We ran PET-OMat-S (machine-learned potential) on Au2MnGeSe4 (I-42m) and found that its volume is 26 Å³ per atom.

When Ge2Sn4SiC (Amm2) (-1.6% uniaxial deformation along [100]) is calculated with DFT (LDA), the density of states within about 0.2 eV of the Fermi level is 0.145 states/eV per atom, the energy relative to the unstrained cell is 1.743 meV/atom and the uniaxial stress, positive in tension is -1.353 GPa.

We ran DFT-PBEsol on Pt2CdBaO6 (Amm2) (remark: doubtful) and found that its static dielectric constant is 18.

We ran GFN1-xTB (tight binding) on InGa5P6 (Pmm2) and found that its volume is 23 Å³ per atom.

We ran DFT-HSE06 on Bi2SmO4Br (P4/mmm) and found that its net magnetic moment is 0.6 μB per atom.

When InZn2LaMg (F222) is calculated with DFT-r2SCAN, the volume is 22 Å³ per atom.

We ran DFT-HSE06 on TiSi2C3 (P6_3mc) and found that its calculated smallest direct gap is 2.325 eV.

When CuHg4 (I4/mmm) is calculated with DFT-r2SCAN, the formation energy is 0.1 eV per atom.

When MgZn3Se4 (R3m) is calculated with DFT-HSE06, the volume is 24 Å³ per atom.

When La3GeS2 (Immm) is calculated with DFT-r2SCAN, the volume is 28 Å³ per atom.

We ran DFT-r2SCAN on LiNaH4O2BrI (Pm) and found that its volume is 16 Å³ per atom.

We ran HSE06+BSE on Sc2Te2O6ClF (Pm) and found that its binding energy of the lowest direct exciton is 0.973 eV, its energy of the lowest bright exciton is 3.759 eV and its refractive index at 589 nm with excitons is 2.085.

When B1 cadmium selenide is calculated with HSE12, the calculated smallest direct gap is 2.115 eV. In the lab, CdSe (hexagonal, P63mc) shows a band gap of 1.8 eV.

We ran DFT-PBEsol on Ga3BP3Sb (Amm2) and found that its formation energy is 0.0 eV per atom.

When InLa7 (Fm-3m) (+4.5% uniaxial deformation along [110]) is calculated with HISS, the calculated band gap is 0.0 eV.

When alpha-beryllium sulfate is calculated with AM05, the volume is 12 Å³ per atom. In the lab, it shows a volume of 11.59 Å³/atom (diffraction).